Simulation summary

vdW-DF-cx run on Rb2CaMgAs2 in P-4m2, tetragonal finished: calculated min. direct gap = 1.313 eV
HISS run on CsIF6 in R-3, rhombohedral, (10-10)-plane biaxial strain: -1% finished: calculated min. direct gap = 5.791 eV
RS-DDH run on half-Heusler ZrRhBi, (001)-plane biaxial strain: -1% finished: calculated min. direct gap = 1.518 eV
sX-LDA run on TlSbF6 in C2/m, monoclinic, (001)-plane biaxial strain: -0.5% finished: calculated min. direct gap = 5.027 eV
HSE06 run on tetragonal PbTiO3 in P4mm, tetragonal, under biaxial strain of +2% in the (110) plane, other dimensions fixed finished: calculated min. direct gap = 4.076 eV
HSE06 run on Mg3Cd3Se5Te in P3m1, trigonal finished: calculated min. direct gap = 1.369 eV
HISS run on Ag2SiS3 in Cc, monoclinic, -2% uniaxial deformation along [010] finished: calculated min. direct gap = 3.126 eV, E_strain = 1.639 meV atom⁻¹, axial stress under uniaxial loading (tensile positive) = -1.195 GPa
PBE0 run on Zn2GeSiP4 in I-4, tetragonal finished: calculated min. direct gap = 2.745 eV
rVV10 run on SnAs2O6F2 in P-3m1 (remark: doubtful: two programs disagree under rVV10) finished: calculated min. direct gap = 1.647 eV
HSE06 run on zinc-blende GaSb finished: calculated min. direct gap = 0.783 eV [measured: band gap 0.67 eV (298 K)]
rVV10 run on YHBrI in P6_3mc, hexagonal, 2 GPa finished: calculated min. direct gap = 3.155 eV
LDA run on C3FN in P2_1/m, monoclinic finished: calculated min. direct gap = 4.618 eV
HSE06 run on KTlI2 in R3m, rhombohedral, +4.5% strain along [11-20], no Poisson relaxation finished: calculated min. direct gap = 3.621 eV, E_strain = 4.568 meV atom⁻¹, axial stress under uniaxial loading (tensile positive) = 0.691 GPa
M05 run on Sr3SSe2 in P-3m1, trigonal, 0.5 GPa finished: calculated min. direct gap = 4.892 eV
HSE06 run on ScGaN2 in Pmm2, orthorhombic finished: calculated min. direct gap = 2.479 eV
TASK run on SrHfO3 in Cmcm, +1% biaxial strain in the (001) plane finished: calculated min. direct gap = 5.433 eV [measured: SrHfO3 (Pnma): band gap 6.1 eV (film, spectroscopic ellipsometry)]
HSE06 run on MgCdSSe in Pmm2, orthorhombic, 1 GPa finished: calculated min. direct gap = 2.693 eV
BLYP run on LaPbSbO6 in P312, trigonal finished: calculated min. direct gap = 1.934 eV
HSE06 run on Ca2ZrSnN4 in P2/m, monoclinic, 2 GPa finished: calculated min. direct gap = 2.247 eV
sX-LDA run on Zn2STe in P3m1, trigonal finished: calculated min. direct gap = 0.947 eV
WC+SOC run on Ga2BP3 in P3m1, trigonal, (0001)-plane biaxial strain: -1.5% finished: calculated min. direct gap = 0.989 eV
LDA run on GaAl6As7 in R3m finished: calculated min. direct gap = 1.369 eV
PBEsol run on AlGa2PSb2 in I-4m2, tetragonal finished: calculated min. direct gap = 0.526 eV
HSE06 run on NaAsSe2 in R3m finished: calculated min. direct gap = 1.787 eV [measured: NaAsSe2 (gamma, monoclinic Pc): band gap 1.87 eV (powder, 300 K, diffuse reflectance)]
ωB97X run on KGa2F7 in Cmmm, orthorhombic finished: calculated min. direct gap = 11.77 eV
PBEsol run on KTaF6 in R-3, rhombohedral, fixed TlTaF6 cell finished: calculated min. direct gap = 6.613 eV
HSE06 run on MgTl2SiSe4 in I-42m, +1% biaxial strain in the (001) plane finished: calculated min. direct gap = 1.316 eV, E_strain = 0.859 meV atom⁻¹, mean in-plane stress σ∥ (positive = tensile) = 0.500 GPa
N12-SX run on CsC2O2 in C2/m, -1.2% uniaxial strain along [010] finished: calculated min. direct gap = 4.347 eV
ωB97X run on Mg2CdZn3Te6 in P3m1, trigonal, under biaxial strain of +2.4% in the (0001) plane, other dimensions fixed finished: calculated min. direct gap = 5.908 eV
HSE06 run on orthorhombic AgAlO2, +4.5% strain along [001], no Poisson relaxation finished: calculated min. direct gap = 2.547 eV
DD-PBE0 run on LiCdSeCl in R3m, on the lattice of LiMgSeCl finished: calculated min. direct gap = 3.052 eV
HSE06 run on CaZn3S4 in Amm2, orthorhombic finished: calculated min. direct gap = 3.112 eV